HgSe$_{2}$Zn (space group R3m) by PBE+D3(BJ)+U → volume 25.7 Å³ per atom
Ba3SrTaNbSe9 (space group P3m1) by MACE-MPA-0 (machine-learned potential) → volume 31.9 Å³ per atom
NbNi$_{2}$Sc (space group Pm) by PET-OMat-S (machine-learned potential) → volume 15.4 Å³ per atom
InLuPd (space group P$\bar{6}$2m) by PET-MAD-S 1.6 (machine-learned potential) → volume 20.6 Å³ per atom
CeP$_{12}$Ru$_{4}$ (space group Im$\bar{3}$) by r2SCAN meta-GGA → volume 15.4 Å³ per atom
orthorhombic silicon disulfide, +1.6% (001) biaxial strain by r2SCAN+D4 → volume 25.4 Å³ per atom [experimental value: unstrained SiS2 (Ibam): volume = 24.96 Å³/atom (diffraction)]
MgVAsO6 (space group Cm), -0.75% uniaxial strain along [001] by DFT (PBEsol) → volume 12.4 Å³ per atom
O$_{6}$Pb$_{2}$ScTa (space group Amm2), uniaxial [001] strain of -0.5% by r2SCAN+rVV10 → volume 13.6 Å³ per atom
Ga$_{2}$Th (space group P6/mmm), +1.5% (0001) biaxial strain by r2SCAN meta-GGA → volume 22.5 Å³ per atom [experimental value: unstrained Ga2Th (P6/mmm): volume = 22.17 Å³/atom (diffraction)]
Co$_{3}$Ge$_{4}$Ni (space group R3), +1.6% (0001) biaxial strain by PET-OMAD-S (machine-learned potential) → volume 12.2 Å³ per atom
Cr$_{2}$MoN$_{4}$W (space group P3m1) by DFT (PBEsol) (remark: doubtful) → volume 9.0 Å³ per atom
GeO$_{6}$SnZn$_{2}$ (space group R3) by rigid-ion Morse (force field) → volume 10.2 Å³ per atom
AlGa$_{2}$InSb$_{4}$ (space group Pm), +0.8% (001) biaxial strain by PET-OMAD-S (machine-learned potential) → volume 30.4 Å³ per atom
CaCrF$_{4}$ (space group I4/mcm), spin-polarized, FM by DFT (PBEsol) → volume 12.8 Å³ per atom
ScB2N3 (space group Cm), +1% biaxial strain in the (001) plane by SevenNet-0 (machine-learned potential) → volume 8.7 Å³ per atom
Cd3Ga2SnO8 (space group Cm), +1.2% biaxial strain in the (001) plane by SevenNet-0 (machine-learned potential) → volume 13.5 Å³ per atom
Fe2BiAsO6 (space group R3), no spin by DFT (PBEsol) → volume 10.6 Å³ per atom
HgAs2O6 (space group P-31m) by PBE+D4 → volume 11.9 Å³ per atom [experimental value: volume = 11.28 Å³/atom (293 K, diffraction)]
GaN$_{8}$Sc$_{7}$ (space group P2/m) by DFT (PBE) → volume 11.3 Å³ per atom
AlCa$_{3}$ (space group Fm$\bar{3}$m) by DFT-LDA → volume 29.5 Å³ per atom
TiVO4 (space group I-4m2) by MACE-MPA-0 (machine-learned potential) → volume 11.6 Å³ per atom
B1 aluminum nitride by DFT (PBE) → volume 8.5 Å³ per atom [experimental value: AlN (P63mc): volume = 10.43 Å³/atom (diffraction)]
CN$_{2}$Nb$_{2}$Ta (space group C2/m), at p = 8 GPa by MACE-MPA-0 (machine-learned potential) → volume 10.9 Å³ per atom
24R-silicon carbide, +1.5% (0001) biaxial strain by PET-OMAD-S (machine-learned potential) → volume 10.6 Å³ per atom [experimental value: unstrained SiC (24-layer polytype, R3m): volume = 10.37 Å³/atom (diffraction)]